{"formula": "trigonal CoNiK2H6", "sg": "P-3m1", "xc": "MACE-MPA-0 (machine-learned potential)", "softest optical mode frequency at q = 0 (negative if unstable) [cm-1]": 84.49}
{"formula": "tetragonal Ni5Pt2Co", "sg": "I4/mmm", "case": "+0.75% uniaxial strain along [001]", "xc": "OFR2", "magnetic moment per atom [μB/atom]": 0.7}
{"formula": "tetragonal Ni2NpGe2", "sg": "P4/mmm", "case": "+1.5% uniaxial strain along [001], other dimensions held", "xc": "DFT (LDA)", "remark": "doubtful: the result may owe much to the strain of another method's geometry", "density of states N(E) averaged over approximately EF ± 0.4 eV [states/eV per atom]": 1.918}
{"formula": "orthorhombic BiLa2Te", "sg": "Cmme", "xc": "vdW-DF3-opt2", "E_form [eV per atom]": -1.4}
{"formula": "orthorhombic BeSiN2", "sg": "Pna21", "case": "-0.75% biaxial strain in the (001) plane", "xc": "rSCAN", "calculated band gap Eg [eV]": 5.8}
{"formula": "monoclinic C4H4O2", "sg": "P2_1", "case": "at 1.5 GPa", "expt.": "C4H4O2 (P21): a = 7.887, b = 7.121, c = 3.937 Å (single crystal, single-crystal X-ray diffraction, on the paper's own axes)", "xc": "HSE06+D3", "cell length a [Å]": 3.643, "lattice parameter b [Å]": 6.865, "lattice constant c [Å]": 7.519, "mass density [g cm⁻³]": 1.520, "average nearest-neighbor distance [Å]": 1.124, "shortest O–neighbor distance in the first coordination shell [Å]": 1.012}
{"formula": "cubic Sn2Ge", "sg": "Fm-3m", "xc": "vdW-DF-cx", "density of states N(E) averaged over approximately EF ± 0.2 eV [states/eV per atom]": 0.394, "mean carrier speed at the Fermi energy [10⁵ m/s]": 9.054, "elastic constant C11 [GPa]": 47.83, "elastic constant C12 [GPa]": 43.74, "elastic constant C44 [GPa]": -5.03}
{"formula": "cubic Pt3Rh", "sg": "Pm-3m", "case": "-1.2% biaxial strain in the (001) plane", "xc": "DFT-PBEsol", "remark": "without LO-TO splitting", "highest-frequency Γ mode without LO–TO splitting [cm-1]": 218}
{"formula": "trigonal PbLiRbF6", "sg": "P312", "case": "on the lattice of RbLiGeF6", "xc": "r²SCANh", "calculated lowest direct bandgap [eV]": 5.571}
{"formula": "tetragonal PtLiBa", "sg": "P4/nmm", "xc": "DFT-r2SCAN", "remark": "doubtful", "density of states N(E) averaged over approximately EF ± 0.2 eV [states/eV per atom]": 0.492}
{"formula": "orthorhombic HfAg2Rb2Se4", "sg": "C222", "case": "on the lattice of Rb2Ag2HfS4", "xc": "DFT-PBEsol", "incompressibility [GPa]": 40}
{"formula": "Ge8H24N6NiO4", "sg": "P-1", "xc": "HSE06+SOC", "maximum site-projected spin moment [μ_B]": 1.653, "largest magnitude of the atomic orbital moment μL [μ_B]": 0.141}
{"formula": "B2 GaCo", "sg": "Pm-3m", "expt.": "volume = 11.92 Å³/atom (diffraction)", "xc": "DFT-PBEsol", "V/N [Å3/atom]": 11}
{"formula": "Fe3Co3Ni", "sg": "I4mm", "case": "+2.4% biaxial strain in the (110) plane, other dimensions held", "xc": "DFT-r2SCAN", "average nearest-neighbor distance [Å]": 2.501, "shortest Fe–neighbor distance in the first coordination shell [Å]": 2.513, "d_max from Fe to its first coordination shell [Å]": 2.707}
{"formula": "rhombohedral TlLaTe2", "sg": "R-3m", "xc": "DFT-r2SCAN", "direction-averaged hole mass mh (harmonic mean) [m0]": 0.294, "modulus of rigidity (Hill average) [GPa]": 17.20, "modulus of elasticity (Hill average) [GPa]": 43.48, "elastic constant C11 [GPa]": 54.36, "elastic constant C12 [GPa]": 16.26}
{"formula": "orthorhombic Al5Cu6Ta", "sg": "Cmmm", "case": "+2.4% biaxial strain in the (001) plane, other dimensions held", "xc": "DFT-r2SCAN", "density of states N(E) averaged over approximately EF ± 0.4 eV [states/eV per atom]": 0.379, "E_strained − E_unstrained [meV/atom]": 12.95, "half-trace of the in-plane stress tensor (compression negative) [GPa]": 6.095}